DFT results

Compound, Space group, System, Functional, Remark, Result, experiment
cubic Rh₇Mg₄As₆, Im3̄m, "neutral rhodium vacancy (4-fold site), 34-atom cell, from the pure elements", MACE-MPA-0 (machine-learned potential), -, defect formation enthalpy ΔHf 1.34 eV, -
alpha-UO3, P-3m1, -, HSE06 hybrid DFT, -, calculated electronic band gap 3.09 eV, "UO3 (P-3m1): band gap 2.26 eV (film, UV-vis spectroscopy)"
Ba2LaAg6, -, "(10-10) film, about 7 Å thick ({11-20} on the underlying hexagonal axes), with Cd for the outermost Ag", GGA-PBEsol, -, calculated electronic band gap 0.00 eV, -
monoclinic BiZnBaSb, C2/m, "neutral antimony vacancy, 32-atom cell", r2SCAN meta-GGA, -, electronic DOS in a window of about ±0.4 eV centered on the Fermi energy 0.230 states/eV per atom, -
monoclinic ordered InCl₀.₆I₀.₄ (010) surface, C2/m, 4.8 Å film, DFT-LDA, -, calculated electronic band gap 2.68 eV, -
trigonal Cu₂ScCaGe₂, P3̄m1, -, r2SCAN meta-GGA, -, E_f -0.62 eV per atom, -
trigonal Sn₂CuNi, P3̄m1, "tin-site lead, 1 in 18", DFT-LDA, doubtful: it includes the strain energy of another functional's geometry, substitution energy E_sub 0.46 eV, -
tetragonal NbFr₂SeBr₅ (100) surface, I4mm, 7.6 Å film, HSE06 hybrid DFT, -, ionization potential (IP) 6.73 eV, -
monoclinic Cd₂Cs₂SPo₂, C2/m, "neutral native sulfur interstitial, 28-atom cell, from the pure elements", SCAN+rVV10, doubtful: it includes the strain energy of another functional's geometry, defect formation enthalpy ΔHf 0.40 eV, -
tetragonal SnCu₂Sc₂ (100) surface, P4/mbm, 3.5 Å film, N12, -, electronic DOS in a window of about ±0.2 eV centered on the Fermi energy 1.035 states/eV per atom, -
PrRuGe, P4/nmm, "(100) surface, 4.2 Å film", PBEsol+SOC, -, calculated electronic band gap 0.00 eV, -
AlGaSc, -, "slab cut parallel to the (001) plane, about 8 Å thick (on the ordered crystal's own axes), with Cd for the outermost Ga", GGA-PBEsol, -, average distance from each atom to its closest neighbor 2.684 Å; thickness between the outermost atoms 7.013 Å; nearest-neighbor distance between a substituted site and the rest of the film 2.760 Å, -
tetragonal Sn₂CuPd₆, P4₂/mnm, "palladium-site nickel (13-fold site), 1 in 24", GGA-PBEsol, -, substitution energy E_sub 0.67 eV, -
orthorhombic ReMo₃S₆Te₂, Pmm2, "sulfur-site chlorine (site 2 of 3), 16.7% Cl", PBEsol+DMFT, -, largest persistent d-electron local moment in the paramagnet 0.061 μ_B; max. instantaneous d moment 1.747 μ_B, -
ZrRuCoAl, Imm2, -, PET-OMat-S (machine-learned potential), -, polycrystalline shear modulus in the Voigt-Reuss-Hill approximation 86.98 GPa; Young's modulus (Voigt–Reuss–Hill average) 224.4 GPa; ν (Hill average) 0.290; polycrystalline P-wave velocity 6.125 km/s; vt (polycrystal) 3.332 km/s; θD from the mean sound velocity 451.3 K, -
α-RbN₃, -, "rubidium-site cesium, 1 in 8", HSE06 hybrid DFT, -, calculated widest gap in the density of states around EF 5.504 eV; calculated HOMO-LUMO energy gap ΔEHL 5.504 eV, -
rhombohedral SnAg₃Mg₄, R3̄m, -, HSE06 hybrid DFT, doubtful: it includes the strain energy of another functional's geometry, E_f -0.19 eV per atom, -
Sr2Pd4As3, I-4m2, "(100) surface, 4.3 Å film", r2SCAN meta-GGA, -, work function 3.81 eV, -
monoclinic ordered Ga₀.₂₅Al₀.₇₅As₀.₂₅P₀.₂₅Sb₀.₅, Cm, -, GGA-PBEsol, -, B0 63 GPa, -
monoclinic Al₃CoTi₄, Cm, "cobalt-site platinum, 1 in 5", HSE06 hybrid DFT, -, substitution energy E_sub -2.22 eV, -
trigonal NbTaVC₃, P3m1, "neutral tantalum vacancy (site 2 of 2), 48-atom cell", HSE06 hybrid DFT, -, electronic DOS in a window of about ±0.4 eV centered on the Fermi energy 0.276 states/eV per atom, -
BaSrW2O8, I-4, -, GGA-PBEsol, doubtful, electron effective mass m* 1.94 mₑ, -
monoclinic Pb₄MgSe₅, C2/m, -, SevenNet-l3i5 (machine-learned potential), -, volume per atom 28.2 A^3/atom, -
rhombohedral PtIr₃ (112̄0) surface, R3̄m, 4.1 Å film, r2SCAN meta-GGA, -, γ_surf 2.84 J/m2, -
orthorhombic ordered InP₀.₂As₀.₈ (100) surface, Imm2, 8.6 Å film, GGA-PBEsol, -, γ_surf 0.57 J/m2, -
Pd5Zn, P-62m, -, PET-MAD-S 1.6 (machine-learned potential), -, volume per atom 14.7 A^3/atom, -
monoclinic InPd₄Pt₂, C2/m, -, PET-MAD-S 1.6 (machine-learned potential), -, E_f -0.32 eV per atom, -
trigonal CoOsBaO₆, P312, "neutral native barium interstitial, 27-atom cell, from the pure elements", GGA-PBEsol, doubtful, defect formation enthalpy ΔHf -2.07 eV, -
triclinic ScPS₄, P1̄, "two-dimensional (2D) nanosheet, 1 layer", DFT-LDA, -, hole effective mass mh* harmonically averaged over directions 2.035 mₑ, -
hexagonal PtIrMg₄Si₂ (112̄0) surface, P6̄m2, 8.4 Å film, r2SCAN meta-GGA, -, γ_surf 1.33 J/m2, -
trigonal CuHf₆As₂, P31m, -, r2SCAN meta-GGA, -, a 7.363 Å; length of lattice vector c 3.629 Å, -
trigonal Ga₂Pd₂YBa (112̄0) surface, P3̄m1, 9.0 Å film, r2SCAN+SOC, -, work function 3.14 eV, -